Calculated properties

compound & space group & case & method & average volume per atom [A^3/atom] & experiment \\
\hline
Ru$_2$TaTi & P4/mmm & - & GGA-PBEsol & 14.8 & - \\
SiO2 & C2/c & -1.5% uniaxial strain along [001] & PET-MAD-S 1.6+D3(BJ) (machine-learned potential) & 13.5 & unstrained SiO2 (C2/c): volume 17.22 Å³/atom (diffraction) \\